{"formula": "6H-zinc(II) selenide", "case": "started as P63mc", "lab value": "ZnSe (F-43m): longitudinal speed of sound 4.58 km/s, transverse speed of sound 2.46 km/s; ZnSe (zinc blende, F-43m): Poisson's ratio 0.28", "xc": "PBEsol", "single-crystal elastic constant C33 [GPa]": 120.1, "single-crystal elastic constant C44 [GPa]": 24.41, "E − EWZ [meV atom⁻¹]": -1.98, "polycrystalline Poisson's ratio ν (Hill average)": 0.308, "speed of sound (longitudinal, polycrystalline) [km/s]": 4.402, "vt (polycrystal) [km/s]": 2.319}
{"formula": "rutile titania", "lab value": "C33 479 GPa (rutile, single crystal), C44 125 GPa (rutile, single crystal, 293 K), Poisson's ratio 0.28 (rutile)", "xc": "PBEsol", "single-crystal elastic constant C33 [GPa]": 500.1, "single-crystal elastic constant C44 [GPa]": 120.1, "polycrystalline Poisson's ratio ν (Hill average)": 0.289}
{"formula": "ordered Ge0.5Si0.5O2", "sg": "I-4, no. 82", "xc": "PBE", "single-crystal elastic constant C33 [GPa]": 66.51, "single-crystal elastic constant C44 [GPa]": 23.94, "polycrystalline Poisson's ratio ν (Hill average)": 0.166, "speed of sound (longitudinal, polycrystalline) [km/s]": 4.617, "vt (polycrystal) [km/s]": 2.921, "Debye temperature from elastic constants [K]": 380.4}
{"formula": "Bi2O2S", "sg": "I4/mmm", "xc": "PBE+D3(BJ)", "single-crystal elastic constant C33 [GPa]": 146.2, "single-crystal elastic constant C44 [GPa]": 3.73, "polycrystalline Poisson's ratio ν (Hill average)": 0.384}
{"formula": "CuAu-type In0.5Ga0.5P", "xc": "PBEsol", "single-crystal elastic constant C33 [GPa]": 113.3, "single-crystal elastic constant C44 [GPa]": 52.22, "polycrystalline Poisson's ratio ν (Hill average)": 0.270, "Vickers hardness HV from an empirical formula [GPa]": 6.107, "speed of sound (longitudinal, polycrystalline) [km/s]": 5.330, "vt (polycrystal) [km/s]": 2.991}
{"formula": "CoFeLa2Si2", "sg": "P-4m2, no. 115", "xc": "PBE", "single-crystal elastic constant C33 [GPa]": 46.95, "single-crystal elastic constant C44 [GPa]": 27.83}
{"formula": "NbN", "sg": "I41md", "lab value": "NbN (hexagonal epsilon-NbN, P63/mmc): Poisson's ratio 0.272 (ceramic, 300 K, ultrasonic interferometry), longitudinal speed of sound 8.77 km/s (ceramic, 300 K, ultrasonic interferometry), transverse speed of sound 4.91 km/s (ceramic, 300 K, ultrasonic interferometry), Debye temperature 738 K (ceramic, 300 K, from elastic constants, ultrasonic interferometry)", "xc": "rev-vdW-DF2", "single-crystal elastic constant C33 [GPa]": 615.0, "single-crystal elastic constant C44 [GPa]": 210.1, "polycrystalline Poisson's ratio ν (Hill average)": 0.208, "speed of sound (longitudinal, polycrystalline) [km/s]": 8.829, "vt (polycrystal) [km/s]": 5.363, "Debye temperature from elastic constants [K]": 793.2}
{"formula": "rhombohedral potassium niobium oxide", "xc": "PBE", "single-crystal elastic constant C33 [GPa]": 190.8, "single-crystal elastic constant C44 [GPa]": 24.37, "polycrystalline Poisson's ratio ν (Hill average)": 0.360, "speed of sound (longitudinal, polycrystalline) [km/s]": 5.600, "vt (polycrystal) [km/s]": 2.618, "Debye temperature from elastic constants [K]": 369.3}
{"formula": "ilmenite-type magnesium metagermanate", "lab value": "longitudinal speed of sound 7.97 km/s (ilmenite structure, polycrystal), transverse speed of sound 4.21 km/s (ilmenite structure, polycrystal)", "xc": "r2SCAN+rVV10", "single-crystal elastic constant C33 [GPa]": 318.1, "single-crystal elastic constant C44 [GPa]": 94.90, "polycrystalline Poisson's ratio ν (Hill average)": 0.260, "speed of sound (longitudinal, polycrystalline) [km/s]": 8.233, "vt (polycrystal) [km/s]": 4.688, "Debye temperature from elastic constants [K]": 729.3}
{"formula": "t-hafnium dioxide", "lab value": "HfO2 (phase not stated): Poisson's ratio 0.25 (bulk value)", "xc": "optB88-vdW", "single-crystal elastic constant C33 [GPa]": 292.1, "single-crystal elastic constant C44 [GPa]": 1.16, "polycrystalline Poisson's ratio ν (Hill average)": 0.397}
{"formula": "PbGe3", "sg": "R3m, no. 160", "xc": "LDA", "single-crystal elastic constant C33 [GPa]": 116.4, "single-crystal elastic constant C44 [GPa]": 32.45, "polycrystalline Poisson's ratio ν (Hill average)": 0.241, "speed of sound (longitudinal, polycrystalline) [km/s]": 3.865, "vt (polycrystal) [km/s]": 2.257, "Debye temperature from elastic constants [K]": 253.2}
{"formula": "ordered Sn0.25Ge0.125Si0.625", "sg": "P-42m, no. 111", "xc": "LDA", "single-crystal elastic constant C33 [GPa]": 129.1, "single-crystal elastic constant C44 [GPa]": 62.09, "polycrystalline Poisson's ratio ν (Hill average)": 0.228, "Vickers hardness HV from an empirical formula [GPa]": 7.730, "speed of sound (longitudinal, polycrystalline) [km/s]": 5.953, "vt (polycrystal) [km/s]": 3.535}